{"compound": "WMoP₃As", "space_group": "No. 8", "system": "neutral missing Mo atom, calculated in a cell of 36 atoms", "method": "GGA-PBEsol", "density of states within about 0.4 eV of the Fermi level [states/eV per atom]": 0.251}
{"compound": "infinite-layer SrFeO₂", "space_group": "No. 123", "method": "LDA", "density of states within about 0.4 eV of the Fermi level [states/eV per atom]": 0.489, "spin polarisation near the Fermi level [%]": -65.09, "largest spin moment on one atom [μB]": 2.758, "experimental value": "ordered moment 3.6 μB (for Fe, at 10 K, by neutron diffraction, on a powder)"}
{"compound": "covellite CuS", "system": "Ag substitutional on Cu (3-fold site), 4.17% Ag doping", "method": "PBEsol+D3", "density of states within about 0.4 eV of the Fermi level [states/eV per atom]": 0.304}
{"compound": "ordered Ta₀.₅Nb₀.₅Co₂", "space_group": "No. 216", "system": "Mn substitutional on Co, site fraction 1/16", "method": "TPSS", "density of states within about 0.4 eV of the Fermi level [states/eV per atom]": 1.431, "spin polarisation near the Fermi level [%]": -9.20, "largest spin moment on one atom [μB]": 1.861}